compound; space group; system; theory; remark; result; experimental value
Cu2NiSn; P4/mmm; -; r2SCAN meta-GGA; -; formation energy per atom 0.00 eV/atom; Cu2NiSn (alloy, Fm-3m): formation enthalpy = -56.39 kJ/mol (298 K, tin solution drop calorimetry)
MgHgZn₂Te₃Se; Cm, no. 8; -; DFT (PBEsol); -; formation energy per atom -0.48 eV/atom; -
Li₂Hg₂PSb; R3m, no. 160; -0.5% axial strain in the [1-100] direction; HSE06 hybrid DFT; -; calculated E_gap 0.00 eV; -
InCu2Sn4; R-3m; -2% biaxial strain in the (11-20) plane; r2SCAN meta-GGA; without LO-TO splitting; highest Γ-point phonon frequency 160 cm-1; -
Cu₂O (copper(I) oxide); Pn-3m, no. 224; +3% (111) biaxial strain; DFT (PBEsol); -; minimum optical phonon frequency ω_min at the Γ point (imaginary modes negative) 54.64 cm-1; -
Rb₂FeIr₃As₄; C222, no. 21; -; DFT (PBEsol); -; formation energy per atom -0.41 eV/atom; -
MnP-type PdSi; Pnma; -; optB88-vdW; -; D(E) averaged from about 0.2 eV below to about 0.2 eV above E_F 0.281 states/eV per atom; -
8H-zinc sulphide; P6₃mc, no. 186; -2.4% (10-10) biaxial strain; HSE06 hybrid DFT; -; "c-axis lattice parameter 24.47 Å; mass density 4.170 g/cm^3; average distance from each atom to its closest neighbor 2.320 Å; minimum first-shell distance around S 2.319 Å; longest center-to-vertex distance in the S coordination polyhedron 2.341 Å; lattice strain Δd/d_0 of the (10-10) planes 2.012 %"; "unstrained ZnS (8H, P63mc): a = 3.82, c = 24.96 Å; unstrained ZnS (phase not stated): density = 4.09 g/cm³ (Irtran 2)"
Rb₄SeTe; R-3m, no. 166; -2.4% (11-20) biaxial strain; DFT-LDA; -; volume 42.2 Å³ per atom; -
HfNi₅; Cmmm, no. 65; +1.5% (100) biaxial strain; DFT (PBEsol); -; "strain-induced change in total energy 4.028 meV/atom; direction-averaged in-plane stress σ_ip (positive for tension) 3.361 GPa"; -
CuCoS₂; P2₁/m, no. 11; -; HSE06 hybrid DFT; doubtful; volume 16.2 Å³ per atom; -
Zn₂SeTe; P3m1, no. 156; -; r2SCAN+rVV10+SOC; -; CBM effective mass 0.12 m_e; -
Al₅C₃N; P6₃mc, no. 186; -0.5% axial strain in the [11-20] direction; r2SCAN meta-GGA; -; static ε_r 13.9; -
K2AcLaO4; P2/m; -; DFT (PBEsol); -; formation energy per atom -2.63 eV/atom; -
K2CaCl4; C2/m; -1% biaxial strain in the (010) plane; MACE-MPA-0 (machine-learned potential); -; volume 29.5 Å³ per atom; -
Mn₆N; P-31m, no. 162; -; SevenNet-l3i5 (machine-learned potential); -; bulk modulus K 112 GPa; -
Cu3Sn; Pm-3m; -; DFT-LDA; -; D(E) averaged from about 0.4 eV below to about 0.4 eV above E_F 0.271 states/eV per atom; -
HfZr2N2; Immm; -; DFT (PBEsol); -; "D(E) averaged from about 0.2 eV below to about 0.2 eV above E_F 0.473 states/eV per atom; VRH shear modulus G 108.4 GPa; Young's modulus (Voigt–Reuss–Hill average) 275.8 GPa; Drude ħω_p (rms average over x, y and z) 4.154 eV; ⟨ρλ⟩ (orientational average) 14.45 10⁻¹⁶ Ω m²; Hill-averaged Poisson ratio 0.272"; -
CaInN; P4/nmm; on the lattice of SrInN; r2SCAN meta-GGA; -; "average distance from each atom to its closest neighbor 2.178 Å; average Ca-site bond length (5 nearest neighbors) 2.674 Å"; -
Cs₆Te₂SeS; P3, no. 143; -; DFT (PBEsol); -; volume 45.1 Å³ per atom; -
AuCuIn₄; P4/mmm, no. 123; +0.5% (110) biaxial strain; DFT (PBEsol); -; volume 22.0 Å³ per atom; -
K₂Al₂Se₃Te; C2, no. 5; -; DFT (PBEsol); -; "hole conductivity effective mass (directional harmonic mean) 0.645 m_e; VRH shear modulus G 7.80 GPa; Young's modulus (Voigt–Reuss–Hill average) 21.16 GPa; Hill-averaged Poisson ratio 0.357; v_L (polycrystal) 3.190 km s⁻¹"; -
Co₂InGe₂; P-3m1, no. 164; -; DFT (PBEsol); -; bulk modulus K 135 GPa; -
TiNiSi; P4/nmm; -; rMS-RPBEl; -; formation energy per atom -0.77 eV/atom; -
Ge₂Bi₂STe₄; R3m, no. 160; -; MN15; -; calculated E_gap 2.04 eV; -
BaAuMg₂Si; I4mm, no. 107; in the BaAuIn₂Si lattice; MS2; -; D(E) averaged from about 0.2 eV below to about 0.2 eV above E_F 0.397 states/eV per atom; -
Nb₂CoAl₈; P4/mmm, no. 123; -; r2SCAN meta-GGA; -; "phonon-limited basal-plane resistivity at room temperature 29.85 μΩ cm; c-axis ρ_e-ph at room temperature 43.29 μΩ cm; electron-phonon mass enhancement parameter λ 0.708; electron MFP at room temperature 4.850 nm"; -
fcc copper; -; +1% (110) biaxial strain; HSE06 hybrid DFT; -; "D(E) averaged from about 0.2 eV below to about 0.2 eV above E_F 0.225 states/eV per atom; Fermi-surface average of v_F 14.51 10⁵ m/s"; -
Mg₂Hg₄Se₃S₃; P1, no. 1; -; GW (G0W0 from r2SCAN); -; calculated E_gap 1.33 eV; -
CeZrPd₂Sb₂; C2/m, no. 12; +3% axial strain in the [11-20] direction; PBEsol+SOC; -; magnetization M 0.00 μB/atom; -
Ga₂AlSbTe₃; Cm, no. 8; -; DFT (PBEsol); -; formation energy per atom -0.24 eV/atom; -
Au₂CrO₂; P-3m1, no. 164; +1% (0001) biaxial strain; DFT (PBEsol); doubtful: the k-mesh, or the interpolation on it, may be too coarse; magnetization M 0.54 μB/atom; -